When Lu₃MoSm₃Te₂ in No. 38 is calculated with DFT (r2SCAN), the average volume per atom is 27.8 Å3/atom.
When Mo₆O₂₇Os₂Rb₂ in No. 2 is calculated with r2SCAN+U, the average volume per atom is 18.1 Å3/atom.
In the lab, AgRb2S4Ta (Fddd) shows a volume of 29.64 Å³/atom (diffraction). When AgRb₂S₄Ta in No. 82 is calculated with HSEsol, the average volume per atom is 29.2 Å3/atom.
In experiments on AsMn (Pnma), the volume is 16.73 Å³/atom (diffraction). When AsMn in No. 129 is calculated with DFT (r2SCAN), the average volume per atom is 21.8 Å3/atom.
When Cr4F11 in C2/c is calculated with DFT (r2SCAN), the average volume per atom is 13.4 Å3/atom.
We ran DFT (r2SCAN) on Bi2Ni3Mn2O12 in R3 and found that its average volume per atom is 10.6 Å3/atom.
We ran r2SCAN+rVV10 on F₆KMoV in No. 47 and found that its average volume per atom is 15.2 Å3/atom.
We ran DFT (r2SCAN) on HfTiCN in R3m and found that its average volume per atom is 11.0 Å3/atom.
When Nb6RhAu in Pm-3 is calculated with DFT (r2SCAN), the average volume per atom is 17.4 Å3/atom.
When AsAuK₂ in No. 63 is calculated with r2SCAN+rVV10, the average volume per atom is 28.6 Å3/atom.
When Cl₄Cs₂KLi in No. 122 is calculated with r2SCAN+rVV10, the average volume per atom is 32.1 Å3/atom.
We ran DFT (r2SCAN) on Y4RhSi in P4/mcc and found that its average volume per atom is 25.3 Å3/atom.
When Pb₂Pd₂Sr in No. 12 is calculated with DFT (r2SCAN), the average volume per atom is 25.6 Å3/atom.
When BaO₂·2H₂O in No. 35 is calculated with r2SCAN+rVV10, the average volume per atom is 9.8 Å3/atom.
When Li2Si2O5 (Ccc2) is measured, the volume is 11.23 Å³/atom (293 K, diffraction). When Li2Si2O5 in Aem2 is calculated with DFT (r2SCAN), the average volume per atom is 11.5 Å3/atom.
When Br₃CsNb in No. 194 is calculated with r2SCAN+rVV10, the average volume per atom is 31.2 Å3/atom.